First-principles data

mercury(I) bromide (HgBr) [#139], +0.8% uniaxial strain along [100] by rev-vdW-DF2 → cell volume per atom 31 Å³ per atom; vs experiment: unstrained HgBr (I4/mmm): volume = 30.00 Å³/atom (diffraction)
YSc2InN4 [#139], +1.5% uniaxial strain along [100] by PET-MAD-S 1.6 (machine-learned potential) → cell volume per atom 13 Å³ per atom
fcc elemental tin by DFT (PBE) → cell volume per atom 28 Å³ per atom; vs experiment: Sn (I41/amd): volume = 27.06 Å³/atom (298 K, diffraction)
Re2Cr [#164] by DFT (LDA) → cell volume per atom 14 Å³ per atom
gallium(III) nitride (GaN) by SevenNet-0 (machine-learned potential) → cell volume per atom 12 Å³ per atom; vs experiment: volume = 11.52 Å³/atom (diffraction)
Ir4AlGa3 [Im-3m] by DFT (PBE) → cell volume per atom 14 Å³ per atom
Mn5Si3-type pentaniobium trisilicide by DFT (r2SCAN) → cell volume per atom 16 Å³ per atom; vs experiment: Nb5Si3 (I4/mcm): volume = 15.91 Å³/atom (diffraction)
TlCu2Br3 [#63] by DFT (r2SCAN) → cell volume per atom 27 Å³ per atom
stannic oxide (SnO2) [#155] by DFT (PBE) → cell volume per atom 27 Å³ per atom; vs experiment: SnO2 (P42/mnm): volume = 11.91 Å³/atom (diffraction)
ordered MoS1.5Se0.5 [#44], -1.5% biaxial strain in the (001) plane by GFN1-xTB (tight binding) (remark: doubtful: it relaxed to a cell whose proportions differ from the given one's by over 8%) → cell volume per atom 18 Å³ per atom
cubic strontium titanium oxide [#221] by revTPSS → cell volume per atom 12 Å³ per atom; vs experiment: volume = 11.91 Å³/atom (diffraction)
CsPbBrCl2 [P4/mmm], -1% biaxial strain in the (100) plane by DFT (PBEsol) → cell volume per atom 36 Å³ per atom
Nb4TiCN4 [#160], at 5 GPa by DFT (PBE) → cell volume per atom 11 Å³ per atom
NiFe [#166], -0.5% uniaxial strain along [0001] by DFT (PBEsol) → cell volume per atom 11 Å³ per atom; vs experiment: unstrained NiFe (P4/mmm): volume = 11.49 Å³/atom (diffraction)
ordered Sb2Se0.5Te2.5 [#8] by PBE+D3(BJ) → cell volume per atom 30 Å³ per atom
GeSi5 [#12] by GFN1-xTB (tight binding) → cell volume per atom 22 Å³ per atom
CdHgZnS3 [P3m1], -3.6% biaxial strain in the (0001) plane by DFT (LDA) → cell volume per atom 22 Å³ per atom
Hf3ZrS8 [C2/m], +1% uniaxial strain along [001] by CHGNet 0.3.0+D3(BJ) (machine-learned potential) → cell volume per atom 22 Å³ per atom
GeSi2 [#44] by DFT (PBEsol) → cell volume per atom 21 Å³ per atom
A-type lanthanum(III) oxide, +1.5% biaxial strain in the (0001) plane by PET-OMAD-S (machine-learned potential) (remark: doubtful: it relaxed to a cell whose proportions differ from the given one's by over 8%) → cell volume per atom 16 Å³ per atom; vs experiment: unstrained La2O3 (Ia-3): volume = 18.62 Å³/atom (diffraction)
PbZn5Se3Te3 [#156] by r2SCAN+rVV10 → cell volume per atom 27 Å³ per atom
MgCdZn2O4 [#38] by MACE-MPA-0+D3(BJ) (machine-learned potential) → cell volume per atom 14 Å³ per atom
Hf3ZrSe8 [C2/m], +1% biaxial strain in the (100) plane by PBE+D3(BJ) → cell volume per atom 25 Å³ per atom
AgFeVF6 [#102] by PBE+U → cell volume per atom 14 Å³ per atom